Calculated properties

Crystal & Symmetry & System & Theory & Remark & Volume [Å³/atom] & measured \\
\hline
orthorhombic In4NP3 & #38 & - & DFT (LDA) & - & 22.1 & - \\
cubic cesium thallium trichloride (CsTlCl3) & #225 & uniaxial [110] strain of +2% & PET-OMAD-S (machine-learned potential) & - & 33.7 & - \\
NiAs-type nickel bismuthide & - & biaxial ε_∥ = +0.8%, (11-20) plane & DFT (PBEsol) & - & 19.0 & - \\
SnO & Pmn21 & - & PBE+D3(BJ) & - & 18.5 & SnO (P4/nmm): volume 18.13 Å³/atom (296 K, diffraction) \\
TaNbRe2 & C2/m & - & DFT (PBEsol) & - & 15.9 & - \\
BaPb2P2 & P-3m1 & - & DFT (LDA) & - & 29.0 & - \\
orthorhombic Mo2TiZrSi4 & #25 & - & DFT (r2SCAN) & - & 15.8 & - \\
In6Se5S & Cm & - & PET-OMat-S+D3(BJ) (machine-learned potential) & - & 28.8 & - \\
monoclinic dirubidium molybdate & - & uniaxial [100] strain of +1% & MACE-MPA-0 (machine-learned potential) & - & 21.8 & unstrained Rb2MoO4 (C2/m): volume 20.24 Å³/atom (diffraction) \\
orthorhombic AlIn3Sc2N6 & #38 & - & DFT (PBEsol) & - & 11.5 & - \\
tetragonal Cr2Au6O8BrCl & #99 & - & PET-OMat-S (machine-learned potential) & doubtful: it relaxed to a cell whose proportions differ from the given one's by over 8% & 20.0 & - \\
trigonal Zn2MgO3 & #156 & P3m1 atomic arrangement with 17% mixed pairs & MACE-MPA-0 (machine-learned potential) & - & 12.3 & - \\
orthorhombic Ni4Co2FeMn & #25 & - & PET-OMat-S (machine-learned potential) & - & 11.1 & - \\
14H-carborundum & - & biaxial ε_∥ = -1.5%, (10-10) plane & MACE-MPA-0 (machine-learned potential) & - & 10.3 & unstrained SiC (P3m1): volume 10.35 Å³/atom (diffraction) \\
tetragonal ordered Hf0.5Ti0.5O2 & #119 & at a pressure of 3 GPa & PET-OMAD-S (machine-learned potential) & - & 12.4 & - \\
tetragonal ordered Mg0.75Zn0.25O & #123 & at a pressure of 2.5 GPa & MACE-MPA-0+D3(BJ) (machine-learned potential) & - & 9.4 & - \\
zeta-Ta4C3 & #166 & - & PBE+D3(BJ) & - & 12.2 & - \\
CaCu2O2 & I41/amd & at 5 GPa & DFT (PBE) & - & 12.8 & - \\
rhombohedral InAlPAs & #160 & biaxial ε_∥ = +1.6%, (11-20) plane & DFT (LDA) & - & 24.1 & - \\
monoclinic ordered Zr0.5Ti0.5Se2 & #10 & - & PBE+D3(BJ) & - & 22.3 & volume 23.13 Å³/atom (diffraction) \\
Ge2Sc2Te5 & P3m1 & - & rev-vdW-DF2 & - & 28.6 & - \\
HfSnNO & R3m & - & DFT (PBEsol) & - & 15.6 & - \\
orthorhombic SnPd3 & #59 & - & PET-OMat-S (machine-learned potential) & - & 16.4 & SnPd3 (Pm-3m): volume 15.71 Å³/atom (diffraction) \\
rhombohedral Al2BaB2O7 & #155 & biaxial ε_∥ = +3%, (0001) plane & DFT (PBEsol) & - & 15.3 & - \\
hexagonal Co4C2AsCl & #187 & - & DFT (PBEsol) & - & 10.6 & - \\
orthorhombic Zr2NbO6 & #71 & biaxial ε_∥ = -0.8%, (001) plane & LAK & - & 11.1 & - \\
trigonal ordered Mg0.25Zn0.75O & #156 & uniaxial [0001] strain of +4.5% & DFT (PBEsol) & - & 12.1 & - \\
tetragonal MnCuF6 & #102 & - & PBE+U & - & 12.4 & - \\
Mg10GeBi & C2 & at 3 GPa & DFT (PBEsol) & - & 21.2 & - \\
NaGaTe2 & I-42d & - & DFT (r2SCAN) & - & 33.8 & - \\
trigonal TiMg4SiO8 & #156 & - & rigid-ion Morse (force field) & - & 11.3 & - \\
cubic Cu2Au & #227 & - & DFT (PBE) & - & 14.1 & - \\